{"compound": "Mo3Co4Ni5", "space_group": "P4/mmm", "system": "-1.5% uniaxial strain along [110]", "method": "DFT-PBEsol", "density of states within about 0.4 eV of the Fermi level [states/eV per atom]": 1.269, "energy relative to the unstrained cell [meV/atom]": 2.468, "uniaxial stress, positive in tension [GPa]": -4.898}
{"compound": "Nb3CrAl2Ge2", "space_group": "P3m1", "method": "DFT-HSE06", "remark": "not the ground state", "calculated band gap [eV]": 0.00}
{"compound": "EuLi4P3", "space_group": "P4/mmm", "method": "optPBE-vdW", "energy of formation [eV per atom]": -0.88}
{"compound": "IrAlCoCu", "space_group": "P3m1", "method": "SevenNet-l3i5 (machine-learned potential)", "remark": "without LO-TO splitting", "top optical phonon [cm⁻¹]": 381}
{"compound": "VAu4", "space_group": "C2/m", "system": "-2.4% biaxial strain in the (001) plane, other dimensions held", "method": "DFT-PBEsol", "net moment [μB per atom]": 0.00, "experiment": "unstrained VAu4 (I4/m): saturation moment per atom = 0.2013 μB (pulsed-field magnetization)"}
{"compound": "Pt3CuNi4", "space_group": "Pmm2", "method": "DFT-PBEsol", "longitudinal speed of sound in a polycrystal [km/s]": 4.877, "transverse speed of sound in a polycrystal [km/s]": 2.400, "elastic Debye temperature [K]": 346.2}
{"compound": "Fe8Al2Si", "space_group": "C2/m", "system": "no spin", "method": "rMS-RPBEl", "remark": "doubtful: it includes the strain energy of another functional's geometry", "energy relative to the ferromagnetic start [meV per Fe atom]": 320.6}
{"compound": "CsCl-type ScRh", "method": "LAK", "volume [Å³ per atom]": 17.3, "experiment": "volume = 16.45 Å³/atom (diffraction)"}
{"compound": "Co2Ag2Cu3", "space_group": "R3m", "method": "DFT-PBEsol", "calculated band gap [eV]": 0.00}
{"compound": "chromous sulfide", "space_group": "P6_3/mmc", "system": "+2.4% biaxial strain in the (0001) plane", "method": "PBEsol+SOC", "net moment [μB per atom]": 0.00}
{"compound": "Mg3La3Pt2Ag", "space_group": "P-62m", "method": "vdW-DF2", "remark": "doubtful: it includes the strain energy of another functional's geometry", "energy of formation [eV per atom]": -0.79}
{"compound": "La2Rh4FeAs3", "space_group": "P-4m2", "method": "MACE-MPA-0 (machine-learned potential)", "remark": "without LO-TO splitting", "top optical phonon [cm⁻¹]": 221}
{"compound": "LaYCu4Si4", "space_group": "Cmmm", "method": "DFT-r2SCAN", "energy of formation [eV per atom]": -0.62}
{"compound": "ZrMo5", "space_group": "Cmmm", "method": "r2SCAN+rVV10", "volume [Å³ per atom]": 16.3}
{"compound": "AuNiF6", "space_group": "P3", "method": "PET-OMat-S (machine-learned potential)", "bulk modulus [GPa]": 23}
{"compound": "Pd8Sn3", "space_group": "C2/m", "system": "+1.5% uniaxial strain along [100]", "method": "DFT-r2SCAN", "longest distance from Pd to its first shell of neighbours [Å]": 2.971, "mean transverse strain [%]": -0.669}
{"compound": "beta-W-type Nb3In", "system": "+0.75% uniaxial strain along [110]", "method": "PET-OMat-S (machine-learned potential)", "volume [Å³ per atom]": 19.0, "experiment": "unstrained Nb3In (Pm-3n): volume = 18.64 Å³/atom (diffraction)"}
{"compound": "Mg3STe2", "space_group": "P3m1", "method": "PET-OMAD-S (machine-learned potential)", "elastic constant C44 [GPa]": 10.12, "Poisson's ratio (Hill average)": 0.365, "longitudinal speed of sound in a polycrystal [km/s]": 4.003, "transverse speed of sound in a polycrystal [km/s]": 1.847, "elastic Debye temperature [K]": 200.7}
{"compound": "CrBrI2", "space_group": "Cmcm", "method": "rev-vdW-DF2+U", "remark": "not the ground state", "largest spin moment on one atom [μB]": 3.261}
{"compound": "BaSeCl", "space_group": "Immm", "method": "HLE16", "hole mass (harmonic mean over directions) [m_e]": 2.631}
{"compound": "Zr2NiBiP", "space_group": "P6_3/mmc", "method": "DFT-r2SCAN", "volume [Å³ per atom]": 19.1}
{"compound": "IrCo3", "space_group": "Imm2", "method": "OFR2", "density of states within about 0.2 eV of the Fermi level [states/eV per atom]": 0.917, "mean Fermi velocity [10⁵ m/s]": 3.062, "spin polarisation near the Fermi level [%]": -36.45, "largest spin moment on one atom [μB]": 1.712}
{"compound": "Pb2Hg2ZnSe5", "space_group": "I-4m2", "method": "DFT-r2SCAN", "remark": "doubtful", "hole mass (harmonic mean over directions) [m_e]": 0.450}
{"compound": "Cs2PdO2", "space_group": "Immm", "system": "on the lattice of Rb2PdO2", "method": "DFT-HSE06", "calculated smallest direct gap [eV]": 3.023}
{"compound": "Ga4AlAs5", "space_group": "I-4", "system": "+0.5% biaxial strain in the (001) plane", "method": "MACE-MPA-0 (machine-learned potential)", "lowest optical phonon at the zone centre (negative if imaginary) [cm⁻¹]": 85.19}
{"compound": "La2Lu2Ge2O", "space_group": "I4/mmm", "method": "DFT-HSE06", "energy of formation [eV per atom]": -1.53}
{"compound": "SrCu2GeS4", "space_group": "I-42m", "system": "on the lattice of CaCu2GeS4", "method": "AK13", "calculated band gap [eV]": 2.11, "experiment": "unstrained SrCu2GeS4 (trigonal): band gap = 2.8 eV"}
{"compound": "PdIn8", "space_group": "I4/mmm", "method": "DFT-PBEsol", "volume [Å³ per atom]": 23.8}
{"compound": "In2TiN3", "space_group": "Cmmm", "method": "r2SCAN-L", "volume [Å³ per atom]": 11.9}
{"compound": "C4H9N", "space_group": "P2_1/c", "system": "+6.75% shear strain between [100] and [010]", "method": "HSE06+D3", "energy relative to the unstrained cell [meV/atom]": 0.663, "shear stress [GPa]": 0.376}
{"compound": "K2Li2HfS4", "space_group": "C2/m", "method": "DFT-HSE06", "calculated smallest direct gap [eV]": 2.455}
{"compound": "NaCl-type mercury(II) selenide", "system": "started as I4/mmm", "method": "DFT (LDA)", "volume [Å³ per atom]": 22.3, "experiment": "HgSe (F-43m): volume = 27.98 Å³/atom (diffraction)"}